- monoclinic ZnAs2: revPBE+D3 formation enthalpy -0.02 eV/atom; vs experiment: formation enthalpy -73.61 kJ/mol (emf of a molten-salt cell)
- W18O49 [P2/m]: MS2 atomic volume 13.2 A^3/atom; vs experiment: volume 13.13 Å³/atom (diffraction)
- sillenite Bi12SiO20: vdW-DF-cx atomic volume 15.5 A^3/atom; vs experiment: volume 15.63 Å³/atom (diffraction)
- KI [Fm-3m]: r2SCAN+rVV10 lattice parameter along the a axis 7.006 Å; vs experiment: a = 7.066 Å (single crystal, 298 K, grown from aqueous solution at 1 g)
- PdCrO2 [R-3m]: r2SCANh lattice parameter along the a axis 2.923 Å, cell length c 18.057 Å; vs experiment: a = 2.923, c = 18.093 Å (delafossite, 300 K, hexagonal setting, synchrotron X-ray powder diffraction)
- CuFeS2 [I-42d]: DFT (PBE) local spin moment on Fe 2.94 μB; vs experiment: ordered moment 3.85 μB (for Fe)
- rhombohedral Sb2Te3: PET-OMATPES (a learned potential that was trained on r2SCAN), at its own relaxed structure and not DFT's atomic volume 33.9 A^3/atom; vs experiment: volume 31.24 Å³/atom (diffraction)
- Eu3In2P4 [Pnnm]: r2SCAN+D3 local spin moment on Eu 6.80 μB
- rhombohedral CsGeI3: vdW-DF2 atomic volume 48.7 A^3/atom; vs experiment: volume 42.79 Å³/atom (293 K, diffraction)
- CaFe4Sb12 [Im-3]: DFT (LDA) local spin moment on Fe 0.45 μB
- titanite-type CaSi2O5 [C2/c]: revPBE, Reuss's bound, as under hydrostatic pressure bulk modulus B0 147 GPa; vs experiment: bulk modulus 178.2 GPa (titanite A2/a, isothermal, A2/a phase stable above about 0.2 GPa, K' fixed at 4, high-pressure X-ray diffraction)
- HoAu3 [Pmmn]: r2SCAN+rVV10 lattice parameter along the a axis 4.965 Å, unit cell dimension b 6.062 Å, cell length c 5.082 Å; vs experiment: a = 4.966, b = 6.06, c = 5.086 Å (diffraction, on the paper's own axes)
- Gd5Si3 [P63/mcm]: vdW-DF3-opt2 local spin moment on Gd 7.11 μB
- rock-salt KBr: DFT (PBE) formation enthalpy -1.77 eV/atom; vs experiment: formation enthalpy -393.9 kJ/mol (compiled standard enthalpy)
- Ag5SbS4 [Cmc21]: optB88-vdW lattice parameter along the a axis 7.855 Å, unit cell dimension b 12.391 Å, cell length c 8.797 Å; vs experiment: a = 7.873, b = 12.467, c = 8.583 Å (diffraction, on the paper's own axes)
- Sr2SnSe5 [P21212], on the r2SCAN+rVV10 structure: r2SCAN with spin-orbit coupling calculated band-gap energy 1.28 eV
- fcc Pd: DFT (r2SCAN) cohesion energy 4.09 eV/atom; vs experiment: cohesive energy 378 kJ/mol, or 3.92 eV per atom (atomisation enthalpy)
- wulfenite (PbMoO4) [I41/a]: vdW-DF3-opt2 lattice parameter along the a axis 5.455 Å, cell length c 12.083 Å; vs experiment: a = 5.435, c = 12.11 Å (wulfenite)
- Nb2SnC MAX phase [P63/mmc]: DFT (PBEsol) atomic volume 15.6 A^3/atom
- fluorite UO2: rVV10 formation enthalpy -3.60 eV/atom; vs experiment: formation enthalpy -270 kcal/mol, or -3.9 eV/atom (298 K)
- zircon-type HoPO4: optB88-vdW lattice parameter along the a axis 6.888 Å, cell length c 6.044 Å; vs experiment: a = 6.877, c = 6.018 Å (xenotime, single crystal, single-crystal X-ray diffraction)
- VCl3 [R-3]: PBE0 lattice parameter along the a axis 6.145 Å, cell length c 20.218 Å; vs experiment: a = 6.012 Å (BiI3 type)
- HfPtSn [F-43m]: RPBE lattice parameter along the a axis 6.428 Å; vs experiment: a = 6.31 Å (diffraction)
- TlTaS3 [Pnma]: HSE06+D3 calculated band-gap energy 0.72 eV; vs experiment: optical gap 0.78 eV (at an unstated temperature)